| formula | space group | case | method | remark | result | lab value |
|---|---|---|---|---|---|---|
| RbRaF6 | Pm-3 | +2% uniaxial strain along [001] | DFT (PBEsol) | - | lowest zone-center optical phonon frequency (negative if imaginary) 64.89 cm^-1 | - |
| MgAg2Cu | I4/mmm, no. 139 | (110)-plane biaxial strain: +2.4%, cell clamped out of plane | hybrid DFT (HSE06) | - | density of states within about 0.2 eV of the Fermi energy 0.255 states/eV per atom; avg. Fermi velocity v_F 14.52 10⁵ m/s; strain-induced change in total energy 10.59 meV/atom; avg. in-plane stress (+ = tension) 3.960 GPa | - |
| TaTi2InB | P4/mmm, no. 123 | - | PET-OMat-S (machine-learned potential) | - | formation energy from the elements -0.29 eV per atom | - |
| Rb3AuI4 | Cmmm, no. 65 | - | DFT (PBEsol) | without LO-TO splitting | maximum zone-center phonon frequency (no LO-TO splitting) 185 cm^-1 | - |
| ZrRuFeSi | Imm2, no. 44 | - | hybrid DFT (HSE06) | - | calculated electronic band gap 1.66 eV | - |
| K3AlP2 | Ibam, no. 72 | - | DFT (r2SCAN) | - | lattice parameter a 7.679 angstrom; unit cell dimension b 14.11 angstrom; c 6.406 angstrom; crystal density 1.974 g/cm³; mean NN distance 2.816 angstrom; minimum first-shell coordination distance d_min of K 3.183 angstrom | - |
| B2 PtAl | Pm-3m | - | MS1 | - | calculated electronic band gap 0.00 eV | PtAl (P213): band gap = 0 eV (a metal, no gap) |
| TlGaCl5F | P1, no. 1 | - | BLYP | - | formation energy from the elements -1.04 eV per atom | - |
| Ta4Nb3 | P6/mmm | -3.6% biaxial strain in the (0001) plane | DFT (PBEsol) | - | density of states within about 0.2 eV of the Fermi energy 0.805 states/eV per atom; strain-induced change in total energy 58.19 meV/atom; avg. in-plane stress (+ = tension) -15.79 GPa | - |
| K2YBiSeS3 | Pm, no. 6 | - | DFT (PBEsol) | - | CBM effective mass 0.39 m₀ | - |
| ordered AlP0.25As0.5Sb0.25 | I-42m, no. 121 | uniaxial strain ε = +2% along [100] | DFT (LDA) | - | calculated E_g^dir 1.022 eV | - |
| Ti4Pt4Pb3Si | Amm2, no. 38 | - | WC | doubtful: it includes the strain energy of another functional's geometry | formation energy from the elements -0.62 eV per atom | - |
| ordered PbS0.8Te0.2 | P3m1, no. 156 | - | DFT (r2SCAN) | without LO-TO splitting | maximum zone-center phonon frequency (no LO-TO splitting) 248 cm^-1 | - |
| ordered HgS0.2Se0.6Te0.2 | R3m, no. 160 | - | DFT (PBEsol) | - | mean atomic volume 29.2 Å3/atom | - |
| Hf3TeSe8 | R-3m, no. 166 | - | hybrid DFT (HSE06) | doubtful: it includes the strain energy of another functional's geometry | formation energy from the elements -1.12 eV per atom | - |
| ordered Ba0.5Ca0.5Te | R-3m, no. 166 | - | DFT (PBEsol) | - | bulk elastic modulus 36 GPa | - |
| Cu2ZnAl2Se5 | Cm, no. 8 | - | DFT (PBEsol) | - | aggregate shear-wave velocity V_S 2.413 km s⁻¹; Debye temperature from elastic wave velocities 289.3 K | - |
| IrRhHgGa | F-43m, no. 216 | - | PBEsol+DMFT | - | calculated electronic band gap 0.00 eV | - |
| Ta2NbRu6Pt3 | C2/m, no. 12 | - | SevenNet-0 (machine-learned potential) | without LO-TO splitting | maximum zone-center phonon frequency (no LO-TO splitting) 188 cm^-1 | - |
| LaY2ZrO | P4/mmm, no. 123 | - | DFT (r2SCAN) | - | density of states within about 0.2 eV of the Fermi energy 1.022 states/eV per atom; direction-averaged ω_p 3.540 eV; basal-plane Drude plasma energy ħω_p 3.354 eV; ω_p ∥ c 3.884 eV; product of resistivity and electron mean free path, averaged over directions 14.74 10⁻¹⁶ Ω m²; basal-plane ρλ 18.70 10⁻¹⁶ Ω m² | - |
| Zr3IrGa5 | P-62m | - | PET-OMat-S (machine-learned potential) | - | lowest zone-center optical phonon frequency (negative if imaginary) 103.9 cm^-1 | - |
| CsKSe | P42/mmc, no. 131 | - | SG4 | - | lowest zone-center optical phonon frequency (negative if imaginary) 46.66 cm^-1; average electronic part of the relative permittivity 3.510; long-wavelength index of refraction (isotropic average) 1.873 | - |
| In2AlBAs4 | Amm2, no. 38 | external pressure of 1 GPa | DFT (r2SCAN) | - | mean atomic volume 22.7 Å3/atom | - |
| MgZn2Se3 | P3m1, no. 156 | - | hybrid DFT (HSE06) | - | CBM effective mass 0.15 m₀ | - |